{"compound": "KCdSb", "space_group": "P4/nmm", "system": "(100) surface, 11.9 Å film", "method": "GGA-PBEsol", "E_vac − E_CBM [eV]": 3.18}
{"compound": "HfO2(001) surface", "space_group": "Pbca", "system": "10.1 Å film", "method": "GGA-PBE", "E_vac − E_CBM [eV]": 3.50, "measured": "HfO2 (phase not stated): electron affinity = 2.7 eV"}
{"compound": "1T-SnSe2", "space_group": "P-3m1", "system": "sheet, 3 layers", "method": "HSEsol", "E_vac − E_CBM [eV]": 5.24, "measured": "SnSe2 (P-3m1): electron affinity = 5.18 eV (n-type)"}
{"compound": "coccinite (HgI2)", "system": "atomically thin sheet, 1 layer", "method": "PBE+D3(BJ)", "E_vac − E_CBM [eV]": 4.21}
{"compound": "Pb4SnS3Te2", "space_group": "I4mm", "system": "(010) surface, 6.2 Å film", "method": "GGA-PBE", "E_vac − E_CBM [eV]": 3.27}
{"compound": "monoclinic InSe", "space_group": "C2/m", "system": "atomically thin sheet, 4 layers", "method": "PBE+D3", "E_vac − E_CBM [eV]": 4.20, "measured": "InSe (layered, R3m): electron affinity = 4.45 eV (few layers)"}
{"compound": "ZnInAlO4", "space_group": "R3m", "system": "(11-20) surface, 8.2 Å film", "method": "HSE", "E_vac − E_CBM [eV]": 3.86}
{"compound": "cristobalite-type GeO2(001) surface", "space_group": "P4_12_12", "system": "9.1 Å film", "method": "GGA-PBE", "E_vac − E_CBM [eV]": 6.01}
{"compound": "ordered CdS0.5Se0.5(11-20) surface", "space_group": "P3m1", "system": "4.2 Å film", "method": "MS2", "E_vac − E_CBM [eV]": 3.64}
{"compound": "Al2CTe(11-20) surface", "space_group": "R3m", "system": "7.3 Å film", "method": "HSE", "E_vac − E_CBM [eV]": 3.62}
{"compound": "ordered BiSbSe1.5Te1.5", "system": "atomically thin sheet", "method": "HSE06@PBE", "E_vac − E_CBM [eV]": 4.72}
{"compound": "SnSi2Ge3(100) surface", "space_group": "Pmn2_1", "system": "8.2 Å film, hydrogen-capped", "method": "GGA-PBE", "E_vac − E_CBM [eV]": 3.44}
{"compound": "2H-WTe2", "system": "atomically thin sheet, 2 layers", "method": "PBE+rVV10L", "E_vac − E_CBM [eV]": 3.66}
{"compound": "TiSnO4(010) surface", "space_group": "Cmmm", "system": "6.7 Å film", "method": "GGA-PBE", "E_vac − E_CBM [eV]": 5.22}
{"compound": "GeSb2Te4", "space_group": "R3m", "system": "sheet, 1 layer", "method": "r²SCAN", "remark": "doubtful", "E_vac − E_CBM [eV]": 4.16}
{"compound": "LaYO3(10-10) surface", "space_group": "R32", "system": "5.2 Å film", "method": "WC", "E_vac − E_CBM [eV]": 1.25}
{"compound": "RbLiO(11-20) surface", "space_group": "P6_3/mmc", "system": "5.1 Å film", "method": "LDA", "E_vac − E_CBM [eV]": 1.76}
{"compound": "chalcopyrite CdSnAs2(110) surface", "space_group": "I-42d", "system": "8.6 Å film", "method": "r²SCAN", "E_vac − E_CBM [eV]": 4.30, "measured": "CdSnAs2 (I-42d): electron affinity = 4.9 eV"}
{"compound": "LaSO", "space_group": "Cmce", "system": "(110) surface, 8.0 Å film", "method": "r²SCAN+D3(BJ)", "E_vac − E_CBM [eV]": 1.62}
{"compound": "CaPbTe2", "system": "film with its surfaces parallel to the (11-20) planes, about 9 Å thick ({110} on the underlying cubic axes), with S for the outermost Te", "method": "LDA", "E_vac − E_CBM [eV]": 3.22}
{"compound": "Ag2GeS3(100) surface", "space_group": "Cmc2_1", "system": "17.5 Å film", "method": "GGA-PBEsol", "E_vac − E_CBM [eV]": 4.69}
{"compound": "InPb4Te5(100) surface", "space_group": "I4/mmm", "system": "9.0 Å film", "method": "AM05", "E_vac − E_CBM [eV]": 3.86}
{"compound": "ordered W0.5Mo0.5Se2", "space_group": "C2/m", "system": "atomically thin sheet, 1 layer", "method": "HSE06@PBE", "E_vac − E_CBM [eV]": 3.27}
{"compound": "PbZnO2", "space_group": "P4mm", "system": "atomically thin sheet, 1 layer", "method": "HSE", "remark": "doubtful", "E_vac − E_CBM [eV]": 1.97}